{"compound": "cesium nickel arsenide (Cs2NiAs2)", "space_group": "Cmcm, #63", "method": "DFT (r2SCAN)", "E_form [eV per atom]": -0.34}
{"compound": "NaCr2Cl6", "space_group": "P1", "method": "r²SCAN+U", "E_form [eV per atom]": -1.46}
{"compound": "potassium niobium molybdenum oxide (K2Nb2MoO9)", "space_group": "P1, #1", "method": "DFT (r2SCAN)", "E_form [eV per atom]": -2.55}
{"compound": "Pd-Cu-Au-Zn compound PdCuAuZn", "space_group": "P4/nmm, #129", "method": "DFT (r2SCAN)", "E_form [eV per atom]": -0.28}
{"compound": "Li3BeF5", "space_group": "P4/nmm", "method": "DFT (r2SCAN)", "E_form [eV per atom]": -3.27}
{"compound": "C14 ZrAl2", "space_group": "P6_3/mmc, #194", "method": "DFT (r2SCAN)", "E_form [eV per atom]": -0.61, "expt.": "formation enthalpy = -168.9 kJ/mol (C14 Laves, MgZn2 type (hP12), 298 K, solution calorimetry in liquid Al)"}
{"compound": "potassium cadmium ruthenium chloride (K2CdRuCl6)", "space_group": "Fm-3m, #225", "method": "r²SCAN+rVV10", "E_form [eV per atom]": -1.47}
{"compound": "Ho-Tl compound Ho5Tl4", "space_group": "P6_3/mcm, #193", "method": "DFT (PBE)", "E_form [eV per atom]": -0.33}
{"compound": "Ce-Co-Al compound Ce2Co15Al2", "space_group": "R-3m, #166", "method": "DFT (r2SCAN)", "E_form [eV per atom]": -0.11}
{"compound": "LiTaTeO6", "space_group": "P-1, #2", "method": "DFT (r2SCAN)", "E_form [eV per atom]": -2.07}
{"compound": "Na5InS4", "space_group": "P-421c", "method": "DFT (r2SCAN)", "E_form [eV per atom]": -1.17}
{"compound": "copper tantalum sulfide (CuTaS2)", "space_group": "R3m, #160", "method": "DFT (r2SCAN)", "E_form [eV per atom]": -0.90}
{"compound": "U-Ni-Bi compound UNiBi2", "space_group": "P4/nmm, #129", "method": "DFT (PBEsol)", "E_form [eV per atom]": -0.04}
{"compound": "gamma-CoV2O6", "method": "r²SCAN+U", "E_form [eV per atom]": -2.12}
{"compound": "Ba5H2Se3F10", "space_group": "P1, #1", "method": "r²SCAN+rVV10", "E_form [eV per atom]": -3.14}
{"compound": "lithium niobium telluride (LiNb2Te4)", "space_group": "P-3m1, #164", "method": "r²SCAN+D4", "E_form [eV per atom]": -0.68}